body-centered cubic Li
functional: r²SCAN
mean atomic volume: 21.0 Å³/atom
measured: volume = 21.05 Å³/atom (20 K, diffraction)

Sr2Pd2Cu15 (R-3m)
functional: r²SCAN
mean atomic volume: 14.3 Å³/atom